First-principles data

r2SCAN run on Cu3AuMg6 (Amm2) finished: atomic volume = 17.0 Å³ per atom
PET-OMat-S (machine-learned potential) run on Y2Co2In (P4/mbm) finished: atomic volume = 20.0 Å³ per atom
HSE06 run on Ti2TaW6 (C2/m) finished: atomic volume = 16.0 Å³ per atom
PET-MAD-S 1.6 (machine-learned potential) run on ZnTiH6 (R-3m) finished: atomic volume = 6.3 Å³ per atom
HSE06 run on MoPd8 (I4/mmm), +1.5% biaxial strain in the (001) plane finished: atomic volume = 14.9 Å³ per atom
PET-OMat-S (machine-learned potential) run on Cr3Au5 (Cmmm), at 4 GPa (remark: not the ground state) finished: atomic volume = 16.6 Å³ per atom
r2SCAN run on Zr2Fe2GeSb (I-42d), spins alternating (001) planes finished: atomic volume = 18.9 Å³ per atom
HSE06 run on SrTlO6I (P312), -1% uniaxial strain along [1-100] finished: atomic volume = 15.2 Å³ per atom
r2SCAN run on Cu2GeS3 (Cm), Imm2 order finished: atomic volume = 18.3 Å³ per atom
r2SCAN+D3(BJ) run on Ga4N2PAs (Pmm2) finished: atomic volume = 20.1 Å³ per atom
PBEsol run on Be2Zn5S4Se3 (R3m) finished: atomic volume = 19.1 Å³ per atom
r2SCAN run on nickeline (NiAs) (P6_3/mmc), +1.5% biaxial strain in the (0001) plane finished: atomic volume = 14.3 Å³ per atom [measured: unstrained NiAs (P63/mmc): volume = 14.07 Å³/atom (diffraction)]
MACE-MPA-0+D3(BJ) (machine-learned potential) run on IrSeBr (Pmmn) (remark: doubtful: it relaxed to a cell whose proportions differ from the given one's by over 8%) finished: atomic volume = 22.8 Å³ per atom
optB88-vdW run on Sr3Sc2O6 (I4/mmm) finished: atomic volume = 15.2 Å³ per atom
PET-OMat-S (machine-learned potential) run on Mg4La4Al3CdIn4 (P-43m) finished: atomic volume = 25.6 Å³ per atom
r2SCAN+D3(BJ)-ATM run on C4H6Cl10Ge4 (P-1), -0.5% uniaxial strain along [010] finished: atomic volume = 19.5 Å³ per atom